Simulation summary

Within AFQMC on the volume (with the RPA's size correction), Sr2AuSb (space group Fm-3m) is found to have an auxiliary-field QMC bulk modulus B of 46 GPa, an AFQMC atomic volume of 30.00 Å³/atom and an auxiliary-field quantum Monte Carlo correction to the volume of -0.2 %.

BiGa2OF7 (space group Imm2) was studied in AFQMC on the volume (with the RPA's size correction), where its auxiliary-field QMC bulk modulus B equals 64 GPa, its AFQMC atomic volume equals 14.18 Å³/atom and its auxiliary-field quantum Monte Carlo correction to the volume equals 0.1 %.

Within AFQMC on the volume (with the RPA's size correction), YAl(BO3)2 (space group P63/m) is found to have an auxiliary-field QMC bulk modulus B of 176 GPa, an AFQMC atomic volume of 9.77 Å³/atom and an auxiliary-field quantum Monte Carlo correction to the volume of 0.0 %.

Sr3Sc2O5Se (space group P4/mmm) was studied in AFQMC on the volume (with the RPA's size correction), where its auxiliary-field QMC bulk modulus B equals 88 GPa, its AFQMC atomic volume equals 16.46 Å³/atom and its auxiliary-field quantum Monte Carlo correction to the volume equals -0.8 %.

BaSrYNbO6 (space group F-43m) was studied in AFQMC on the volume (with the RPA's size correction), where its auxiliary-field QMC bulk modulus B equals 146 GPa, its AFQMC atomic volume equals 14.72 Å³/atom and its auxiliary-field quantum Monte Carlo correction to the volume equals -0.8 %.

Within AFQMC on the volume (with the RPA's size correction), Th3P2N2 (space group R-3m) is found to have an auxiliary-field QMC bulk modulus B of 126 GPa, an AFQMC atomic volume of 21.80 Å³/atom and an auxiliary-field quantum Monte Carlo correction to the volume of -1.2 %.

Within AFQMC on the volume (with the RPA's size correction), TiGeO4 (space group P2_1/c) is found to have an auxiliary-field QMC bulk modulus B of 239 GPa, an AFQMC atomic volume of 9.85 Å³/atom and an auxiliary-field quantum Monte Carlo correction to the volume of -0.1 %.

Experimentally, CaTiF6 (Fm-3m) has a bulk modulus of 29 GPa (powder, 295 K, high-pressure X-ray diffraction). Experimentally, CaTiF6 (R-3m) has a volume of 16.99 Å³/atom (diffraction). CaTiF6 (space group Fm-3m) was studied in AFQMC on the volume (with the RPA's size correction), where its auxiliary-field QMC bulk modulus B equals 61 GPa, its AFQMC atomic volume equals 17.40 Å³/atom and its auxiliary-field quantum Monte Carlo correction to the volume equals -0.5 %.